Computed values

EAM (force field) predicts that gamma titanium aluminide (at a pressure of 4 GPa) has a V/N of 16.3 A^3/atom.

PET-OMat-S (machine-learned potential) gives tetragonal ordered Ga0.25Sc0.25In0.5N in I-4m2, tetragonal a V/N of 12.0 A^3/atom.

DFT (PBE) predicts that rock-salt barium selenide in Fm-3m, cubic has a V/N of 37.8 A^3/atom. Measurements on it find a volume of 35.94 Å³/atom (diffraction).

PET-OMAD-S (machine-learned potential) gives hexagonal TaAl5 in P6_322, hexagonal a V/N of 15.8 A^3/atom.

AIREBO (force field) predicts that cubic C (carbon) in Fd-3m, cubic ((001) in-plane biaxial strain of +1.6%) has a V/N of 5.8 A^3/atom. Experimentally, unstrained C (Fd-3m) has a volume of 5.67 Å³/atom (diffraction).

DFT (PBEsol) predicts that trigonal ZnSiN2 (zinc silicon nitride) in P3m1, trigonal ((10-10) in-plane biaxial strain of +2%) has a V/N of 10.7 A^3/atom.

rev-vdW-DF2 gives MoAlB MAB phase a V/N of 11.7 A^3/atom. As measured, MoAlB (Cmcm) has a volume of 11.61 Å³/atom (diffraction).

DFT (PBEsol) predicts that hexagonal BeTiSi in P6_3/mmc, hexagonal has a V/N of 12.4 A^3/atom.

r2SCAN meta-GGA predicts that tetragonal strontium carbide in I4/mmm, tetragonal has a V/N of 19.1 A^3/atom. As measured, it has a volume of 19.09 Å³/atom (diffraction).

r²SCAN+rVV10 predicts that CdZn in Fd-3m has a V/N of 18.2 A^3/atom.

DFT (PBEsol) predicts that PbFBr in P4/nmm has a V/N of 21.6 A^3/atom. Experiment gives it a volume of 22.10 Å³/atom (diffraction).

PET-OMat-S (machine-learned potential) predicts that trigonal CaMg2Sb2 in P-3m1, trigonal ((0001) in-plane biaxial strain of -1.5%) has a V/N of 28.3 A^3/atom. In the lab, unstrained CaMg2Sb2 (P-3m1) shows a volume of 28.51 Å³/atom (diffraction).

PBE+D3(BJ) gives rhombohedral BAlP2 in R3m, rhombohedral a V/N of 15.7 A^3/atom.

DFT-LDA gives D022 TiAl3 in I4/mmm a V/N of 15.2 A^3/atom.

MEAM (force field) predicts that rock-salt TiN in Fm-3m (at 5 GPa) has a V/N of 9.5 A^3/atom. Experiment gives TiN (Fm-3m) at ambient pressure a volume of 9.49 Å³/atom (diffraction).

DFT (PBEsol) gives Mo in Im-3m a V/N of 15.4 A^3/atom. In the lab, it shows a volume of 15.58 Å³/atom (diffraction).

DFT (PBEsol) gives rhombohedral KYS2 in R-3m, rhombohedral ((0001) in-plane biaxial strain of +1.5%) a V/N of 25.5 A^3/atom. Measurements on unstrained KYS2 (R-3m) find a volume of 25.54 Å³/atom (293 K, diffraction).

DFT-LDA predicts that L12 TiPd3 in Pm-3m has a V/N of 14.1 A^3/atom. In experiments on it, the volume is 13.94 Å³/atom (diffraction).

DFT (PBEsol) gives rock-salt scandium arsenide in Fm-3m, cubic a V/N of 19.8 A^3/atom. Measurements on ScAs (Fm-3m) find a volume of 20.39 Å³/atom (diffraction).

DFT (PBEsol) gives B2 LiMg in Pm-3m a V/N of 19.9 A^3/atom.

DFT (PBEsol) predicts that zinc-blende aluminum phosphide in F-43m, cubic has a V/N of 20.4 A^3/atom.

r2SCAN meta-GGA predicts that orthorhombic Si2CSn in Fmm2, orthorhombic has a V/N of 18.7 A^3/atom.

DFT-LDA predicts that 2H delafossite copper gallium oxide has a V/N of 10.5 A^3/atom. In the lab, CuGaO2 (R-3m) shows a volume of 11.32 Å³/atom (diffraction).

rev-vdW-DF2 gives 2H-MoSSe in P6_3mc, hexagonal ((0001) in-plane biaxial strain of +1%) a V/N of 19.4 A^3/atom.